First-principles data

scandium monotelluride (space group P6$_3$/mmc), at 4.5 GPa; MS2; volume 23.5 Å3/atom [observed: ScTe (P63/mmc) at ambient pressure: volume 24.71 Å³/atom (293 K, diffraction)]
Sr3PdAs4 (space group Immm), +2.4% biaxial strain in the (001) plane; rev-vdW-DF2; volume 27.8 Å3/atom
Hf$_2$Ba$_3$O$_7$ (space group I4/mmm); r2SCAN+D3(BJ)-ATM; volume 15.7 Å3/atom
L10 CuAu (space group P4/mmm), uniaxial [110] strain of +1%; PET-OMat-S (machine-learned potential); volume 14.9 Å3/atom [observed: unstrained CuAu (P4/mmm): volume 14.39 Å³/atom (diffraction)]
ZnCu$_2$Zr (space group Fm$\bar{3}$m); DFT-LDA; volume 13.8 Å3/atom [observed: volume 14.75 Å³/atom (diffraction)]
ZnBeTeSe (space group Cc); HSE; volume 22.5 Å3/atom
cubic CaSiO3 perovskite (space group Pm-3m); CHGNet 0.3.0+D3(BJ) (machine-learned potential); volume 9.1 Å3/atom [observed: CaSiO3 (P-1): volume 12.18 Å³/atom (diffraction)]
HgMg$_3$S$_2$SeTe (space group Cm); HSE; volume 26.9 Å3/atom
AlAgZr (space group P$\bar{6}$m2), uniaxial [0001] strain of +1.5%; LAK; volume 19.6 Å3/atom
InN (space group F-43m), +1.2% biaxial strain in the (001) plane; PET-OMAD-S+D3(BJ) (machine-learned potential); volume 15.3 Å3/atom [observed: unstrained InN (P63mc): volume 15.39 Å³/atom (diffraction)]
ZrAuZn (space group P63/mmc); GGA-PBEsol; volume 17.1 Å3/atom
Si$_3$C$_2$Sn (space group Cm); GGA-PBEsol; volume 15.5 Å3/atom